* Mg$_{2}$HgF$_{6}$ (magnesium mercury fluoride) (C2/m): DD-RSH-CAM with spin-orbit coupling theoretical DD-RSH-CAM direct–fundamental gap difference E$_{g}$,dir − E$_{g}$ 0.04 eV
* Y$_{3}$BeI$_{3}$ (yttrium beryllium iodide) (P-31m): r2SCAN largest site-resolved magnetic moment 0.14 μ_B, saturation magnetisation μ_0M_s 0.04 T, absolute value of the spin polarization at E$_{F}$ 34 %, energy of the lowest non-ferromagnetic order relative to the ferromagnetic state 29 meV per magnetic atom
* rubidium tetrabromopalladate(II) (Rb$_{2}$PdBr$_{4}$) (P4/mmm): PBE volumetric mass density 3.56 g cm⁻³, energy above the lowest-energy combination of other phases -45 meV/atom, energy of cohesion 2.75 eV atom⁻¹
* NaMgI3 (C2/m): HSE06 theoretical min. direct gap 4.27 eV
* MgHf$_{2}$O$_{5}$ (magnesium hafnium oxide) (C2/m): HSE06 atomic volume 12.4 Å³/atom
* RbLi2BO3 (No. 155): r2SCAN theoretical min. direct gap 2.91 eV
* K$_{3}$MoAsF$_{5}$ (C2/m): r²SCAN+U volumetric mass density 3.18 g cm⁻³, energy above the lowest-energy combination of other phases 120 meV/atom
* ThTeCl$_{2}$ (Pnma): HSE06 theoretical min. direct gap 2.33 eV
* intermetallic PdBi (P6$_{3}$/mmc): r2SCAN density of states at the Fermi level 0.43 per eV per atom
* intermetallic Li$_{9}$Zn$_{8}$Pb$_{3}$ (I-4): the learned potential PET-MAD, at its own relaxed structure and not DFT's volume per atom (ML potential) 16.61 Å³/atom, ML-potential formation energy E$_{form}$ -0.225 eV atom⁻¹, MLIP-predicted energy above the convex hull of competing phases 59 meV/atom
* TlSe-type thallium indium telluride: PBEsol atomic volume 31.5 Å³/atom; vs measured: volume = 32.28 Å³/atom (diffraction)
* K2AgCuO4 (Immm): r2SCAN volumetric mass density 3.60 g cm⁻³, energy above the lowest-energy combination of other phases 33 meV/atom, energy of cohesion 3.42 eV atom⁻¹
* NASICON Na$_{4}$Zr$_{2}$Si$_{3}$O$_{12}$: r2SCAN theoretical min. direct gap 5.07 eV
* NaMg$_{2}$PCl$_{2}$ (R-3m): r²SCAN+rVV10 atomic volume 23.1 Å³/atom
* ThRuI (P-3m1): r2SCAN (remark: the magnetic order is undecided) largest site-resolved magnetic moment 0.16 μ_B, saturation magnetisation μ_0M_s 0.02 T, absolute value of the spin polarization at E$_{F}$ 71 %, energy of the lowest non-ferromagnetic order relative to the ferromagnetic state 3 meV per magnetic atom
* Tc$_{2}$N (technetium nitride) (P6$_{3}$/mmc): PBEsol enthalpy of formation -0.25 eV atom⁻¹